Calculated properties

Experimentally, unstrained Bi4Si3O12 (I-43d) has a volume of 14.28 Å³/atom (diffraction). According to PBEsol, eulytine (Bi₄Si₃O₁₂) (uniaxially strained by +0.8% along [001]) has a volume of 14.4 Å³/atom. According to MACE-MPA-0 (machine-learned potential), MoAg (space group Cmmm) has a volume of 16.6 Å³/atom. According to SevenNet-0 (machine-learned potential), InGaS3 (space group R3c) has a volume of 21.5 Å³/atom. At the PBE level, Cu₂CdTiTe₄ (space group I4̄2m) (uniaxially strained by +0.5% along [110]) shows a volume of 29.7 Å³/atom.